HSE06 run on Rb2AgNbSe4 in Fddd finished: calculated energy gap = 2.61 eV
r2SCAN run on AuAgSr2P2 in Pmma finished: calculated energy gap = 0.00 eV
r²SCAN+rVV10 run on Tl2PbCdSe4 in P3m1 finished: calculated energy gap = 0.00 eV
r²SCANh run on LuTaO4 in P4/nbm finished: calculated energy gap = 5.57 eV
r2SCAN run on CdNi4Hf in F-43m finished: calculated energy gap = 0.00 eV
r2SCAN run on CeRuCuP2 in P4/nmm finished: calculated energy gap = 0.00 eV
r²SCAN+rVV10 run on Mo2Sc3Rb5S10 in C2/m finished: calculated energy gap = 0.96 eV
HSE06 run on ZnCu2B2S5 in C222_1 finished: calculated energy gap = 2.93 eV
HSE06 run on AlLiTe2 in Pna2_1 finished: calculated energy gap = 3.15 eV
r2SCAN run on La2Rh3Si in R-3m, no spin finished: calculated energy gap = 0.00 eV
r²SCAN+rVV10 run on TlNa2KBr4 in R-3m finished: calculated energy gap = 3.73 eV
HSE06 run on Re3SiAs6 in Fmm2 finished: calculated energy gap = 0.76 eV
r2SCAN run on Sr2Cs5F9 in C2/m finished: calculated energy gap = 6.33 eV
HSE06 run on ZnNiC2N2 in P3m1 finished: calculated energy gap = 0.38 eV
r2SCAN run on BiY2As in R-3m finished: calculated energy gap = 0.00 eV
HSE06 run on K5As2O4N9 in P1 finished: calculated energy gap = 5.33 eV
r2SCAN run on PaLaS4 in R-3m finished: calculated energy gap = 1.86 eV
r2SCAN run on InGdLi in P6_3/mmc finished: calculated energy gap = 0.00 eV
HSE06 run on AuKH2 in I4/mcm finished: calculated energy gap = 1.21 eV
HSE06 run on ordered As2Te0.5Se2.5 in P-1 finished: calculated energy gap = 1.85 eV; vs measured: As2Te0.5Se2.5 (alloy, amorphous): optical gap 1.13 eV (298 K, photon energy where absorption coefficient is about 8 cm-1, optical transmission)
r2SCAN run on IrKCl2F4 in P4_2/mcm finished: calculated energy gap = 0.37 eV
DD-r²SCANH with spin-orbit coupling run on TlCu3S2 in P-3m1 finished: calculated energy gap = 1.96 eV
PBE0 run on WBa3O6 in C2/m finished: calculated energy gap = 4.81 eV
HSE06 run on HgPtRb2 in Fm-3m finished: calculated energy gap = 0.09 eV
r²SCANh run on CaRbSb in P4/nmm finished: calculated energy gap = 2.46 eV
HSE06 run on SmLiO2 in C2/m (remark: 4f levels left out) finished: calculated energy gap = 3.79 eV
HSE06 run on SnCsI3 in Cmcm finished: calculated energy gap = 2.11 eV
HSE06 run on Ag3SCl in R3 finished: calculated energy gap = 1.67 eV
PBE run on NaGe2N3 in Cmc2_1 finished: calculated energy gap = 2.28 eV
GW (G0W0@HSE06) run on Rb2O2 in Immm finished: calculated energy gap = 5.10 eV
r²SCAN+rVV10 run on apatite-type V3Pb5O12Cl finished: calculated energy gap = 2.92 eV; vs measured: band gap 2.99 eV (powder, diffuse reflectance)
r²SCAN+rVV10 run on GaInS3 in Cmc2_1 finished: calculated energy gap = 2.25 eV; vs measured: GaInS3 (P61): band gap 2.73 eV (imaging spectroscopic ellipsometry)